Simulation summary

Q: What does r2SCAN meta-GGA give for Li2Ba2AsBi (P-6m2)?
A: The calculated smallest direct gap is 1.055 eV.

Q: What does HSE06 hybrid DFT give for Cd4MgSTe4 (I-4m2) (in the unit cell of MgHg4STe4)?
A: The calculated smallest direct gap is 1.810 eV.

Q: What does HSE06 hybrid DFT give for ordered Hg0.2Cd0.8Se (I-4)?
A: The calculated smallest direct gap is 1.203 eV.

Q: What does HSE06 hybrid DFT give for HfO2 (Pbcn) (+1.5% strain along [001], no Poisson relaxation)?
A: The calculated smallest direct gap is 6.367 eV, the hole mass (harmonic mean over directions) is 2.572 m_e and the uniaxial stress, positive in tension is 4.988 GPa.
As measured, unstrained HfO2 (monoclinic, P21/c) has a smallest direct gap of 5.61 eV (powder, 300 K, diffuse reflectance).

Task: estimate the DFT (PBEsol) result for SnLu2Te (I-42d) (in the unit cell of In2SnTe).
Answer: calculated smallest direct gap 0.162 eV

Task: estimate the rVV10 result for Xe (Im-3m) (external pressure of 0.5 GPa).
Answer: calculated smallest direct gap 5.765 eV
When Xe (solid, Fm-3m) at ambient pressure is measured, the band gap is 9.33 eV.

Task: estimate the DD-RSH-CAM result for C14H4Br6N4 (P-1).
Answer: calculated smallest direct gap 4.378 eV

Task: estimate the HSE06 hybrid DFT result for GaAuTe2 (I-42d).
Answer: calculated smallest direct gap 0.216 eV

Task: estimate the PBE0 result for BiAgBa (P6_3/mmc) (+3% biaxial (11-20) strain at constant perpendicular cell length) (remark: doubtful: the k-points may have missed a band edge, or a crossing of bands).
Answer: calculated smallest direct gap 0.758 eV

Task: estimate the r2SCAN0 result for C12H16CdN2Se8 (C2/m).
Answer: calculated smallest direct gap 2.577 eV

Q: What does DFT (PBEsol) give for Be2Cd3S3Te2 (I-4m2)?
A: The calculated smallest direct gap is 0.597 eV.

Task: estimate the rev-vdW-DF2 result for Se3Te2 (Cc) (+1.2% biaxial strain parallel to (001)).
Answer: calculated smallest direct gap 0.895 eV
Experimentally, Te0.4Se0.6 (alloy, P3121) has a band gap of 1.25 eV (film, transmittance and reflectance).

Task: estimate the evGW@r2SCAN result for In2K3Br5 (I4/mmm) (-1.2% biaxial strain parallel to (100)).
Answer: calculated smallest direct gap 3.481 eV

Task: estimate the HSE06 hybrid DFT result for Ta2AlYO8 (P2).
Answer: calculated smallest direct gap 5.463 eV and median energy of the optical transitions 10.47 eV

Q: What does DFT (PBEsol) give for ordered K0.6Na0.4Br (I4/mmm)?
A: The calculated smallest direct gap is 4.014 eV.

Q: What does HSE12s give for Cs3TaSe3Te (Cmc21)?
A: The calculated smallest direct gap is 2.815 eV.

Q: What does r2SCAN meta-GGA give for skippenite (Bi2Se2Te)?
A: The calculated smallest direct gap is 0.995 eV.
Measurements on Bi2Se2Te (alloy, R-3m) find a band gap of 0.25 eV (ARPES at 10-80 K).

Q: What does HSEsol give for Sr4Sb2Se (I4/mmm)?
A: The calculated smallest direct gap is 1.160 eV.

Q: What does GW (G0W0 from r2SCAN) give for Mg4HgSe2Te3 (R3m) (uniaxially strained by +0.8% along [11-20])?
A: The calculated smallest direct gap is 1.798 eV.

Q: What does LC-ωPBE give for LaAlP2O6 (R-3m) (at 15 GPa)?
A: The calculated smallest direct gap is 9.826 eV.

Q: What does HSE06 hybrid DFT give for SnInCsF6 (P312)?
A: The calculated smallest direct gap is 4.954 eV.

Task: estimate the DFT (PBEsol) result for PbZnCdMgS4 (I-4) (in the unit cell of MgCdZnHgS4).
Answer: calculated smallest direct gap 2.083 eV

Task: estimate the HSE06+D3 result for C22H12S4 (P-1) (external pressure of 1 GPa).
Answer: calculated smallest direct gap 2.359 eV

Task: estimate the HSE06@PBE result for KNaTa2O6 (Amm2) (at 2.5 GPa).
Answer: calculated smallest direct gap 4.230 eV

Q: What does r2SCAN+D3(BJ) give for ordered InSe0.5S0.5 (R3m)?
A: The calculated smallest direct gap is 1.008 eV.

Task: estimate the HSEsol result for PtSn2Se5S (Cm).
Answer: calculated smallest direct gap 1.493 eV

Task: estimate the HSE06+D3 result for AsOFCl2 (P2_1/c) (external pressure of 2 GPa).
Answer: calculated smallest direct gap 5.069 eV

Q: What does HSE06 hybrid DFT give for NiSrO3 (P6_3mc) (-2.25% biaxial (11-20) strain at constant perpendicular cell length)?
A: The calculated smallest direct gap is 3.171 eV, the energy relative to the unstrained cell is 9.695 meV/atom and the mean in-plane stress, positive in tension is -4.920 GPa.

Task: estimate the HSE06 hybrid DFT result for Th4N2Bi2SO (C222) (+1.5% biaxial strain in the (100) plane, other dimensions held).
Answer: calculated smallest direct gap 0.621 eV, energy relative to the unstrained cell 6.094 meV/atom and mean in-plane stress, positive in tension 2.815 GPa

Q: What does GLLB-SC give for Ga5InP2As4 (Pm) (+2.4% biaxial (001) strain at constant perpendicular cell length)?
A: The calculated smallest direct gap is 0.665 eV.

Task: estimate the HSE12 result for InAl3Ga4As6Sb2 (Cm).
Answer: calculated smallest direct gap 1.204 eV

Task: estimate the rev-vdW-DF2 result for ZnSnSSe (P3m1) (+1% biaxial strain parallel to (0001)).
Answer: calculated smallest direct gap 0.712 eV